DFT-LDA gives baria (space group P4/nmm, no. 129) a calculated band gap Eg of 3.35 eV. Experiment gives BaO (Fm-3m) a band gap of 3.95 eV. DFT (PBEsol) predicts that ZrHfSe₄ (space group P4̄m2, no. 115) (external pressure of 2 GPa) (remark: doubtful: the gap is so narrow that the bands may be crossed or inverted) has a calculated direct band gap of 0.219 eV. DFT (PBE) gives OsRuAs4 (space group P2/m) (-1.5% uniaxial strain along [001]) a softest optical mode frequency at q = 0 (negative if unstable) of 128.5 1/cm. DFT (PBEsol) predicts that GaInN₂ (space group Cm, no. 8) (-0.5% [010] uniaxial strain) has a volume of 13.3 Å³/atom. DFT (PBEsol) predicts that Ga₃InCd₂O₈ (space group R3̄m, no. 166) has a volume of 12.1 Å³/atom. RPBE gives fcc nickel a volume of 11.2 Å³/atom. In experiments on Ni (Fm-3m), the volume is 10.94 Å³/atom (diffraction). DFT-LDA gives ZnPbSeTe (space group R3m, no. 160) (remark: doubtful) a hole effective mass (harmonic mean over directions) of 0.465 m_0. r²SCAN+rVV10 gives CdLa (space group Pm3̄m, no. 221) (same cell size and shape as LaZn) a D(E) averaged from about 0.2 eV below to about 0.2 eV above EF of 1.133 states/eV per atom and an average Fermi velocity of 3.881 10⁵ m/s. DFT-LDA gives TiPbO₄ (space group Cmmm, no. 65) (ε_biax = -1.2% in the (001) plane) a maximum first-shell bond length around titanium of 1.980 Å and a perpendicular strain ε⊥ along the (001) normal of 0.937 %. PET-OMAD-S (machine-learned potential) gives PbSnGe₂ (space group P3m1, no. 156) a modulus of rigidity (Hill average) of 18.65 GPa, an E_Hill of 49.09 GPa, a c11 of 70.52 GPa, a c12 of 34.50 GPa, a c13 of 26.47 GPa and a c33 of 84.24 GPa. DFT-LDA predicts that NbScP₂I₂ (space group Pm, no. 6) has a calculated direct band gap of 0.708 eV. WC predicts that TaTiO₄ (space group Cmmm, no. 65) has a net magnetic moment μ of 0.11 μ_B/atom. SCAN gives LaTl3 (space group Pm-3m) (on the lattice of LaIn3) (remark: doubtful) an average Fermi velocity of 6.750 10⁵ m/s. DFT (r2SCAN) gives GeSiCSn (space group Cm, no. 8) (ε_biax = +0.75% in the (001) plane) a lattice parameter a of 13.59 Å, a unit-cell edge length b of 3.147 Å, a lattice parameter c of 7.143 Å, a crystallographic density Dx of 5.188 g cm⁻³, an average nearest-neighbor distance ⟨dNN⟩ of 2.091 Å and a smallest first-neighbour distance of carbon of 1.803 Å. WC gives Ga2Al2N3P (space group Pm) (remark: doubtful: it includes the strain energy of another functional's geometry) a formation energy of -0.67 eV per atom. DFT-LDA gives ScSbSeTe₂ (space group P2₁/m, no. 11) a hole effective mass (harmonic mean over directions) of 0.362 m_0. DFT (PBE) gives AlGaScN₃ (space group P3m1, no. 156) ([11̄00]–[112̄0] shear strain: +5.4%) a CBM effective mass of 0.46 m_0. DFT (r2SCAN) predicts that HfTi7Si7Ge (space group Pm) has a D(E) averaged from about 0.4 eV below to about 0.4 eV above EF of 0.364 states/eV per atom. DFT (r2SCAN) gives Mn3Co3Pt2 (space group P4mm) (remark: not the ground state) a D(E) averaged from about 0.2 eV below to about 0.2 eV above EF of 0.543 states/eV per atom, a spin polarization near EF of -38.09 % and a maximum atom-resolved spin moment of 3.845 Bohr magnetons. PET-OMat-S (machine-learned potential) gives Co₂Ti₂GeSi (space group P6̄, no. 174) a bulk modulus of 171 GPa. HSE06@PBE predicts that Ge₃SiO₈ (space group Cmmm, no. 65) (+1.5% (001) biaxial strain, out-of-plane dimension fixed) has a calculated band gap Eg of 3.94 eV. DFT (PBEsol) gives MnFeNi (space group P3m1) a lattice parameter a of 2.435 Å, a lattice parameter c of 5.998 Å, a crystallographic density Dx of 9.137 g cm⁻³, an average nearest-neighbor distance ⟨dNN⟩ of 2.379 Å, a smallest first-neighbour distance of iron of 2.350 Å and a maximum first-shell bond length around iron of 2.495 Å. EAM (force field) predicts that Al₂Cu₄AgNi (space group R3m, no. 160) (-1.6% [112̄0] uniaxial strain) has a strain energy per atom of -5.068 meV per atom and a uniaxial stress (tension positive) of 4.364 GPa. DFT-LDA predicts that MoWS₄ (space group P6̄m2, no. 187) (ε_biax = +1% in the (0001) plane) (remark: doubtful: it includes the strain energy of another functional's geometry) has a strain energy per atom of 8.415 meV per atom.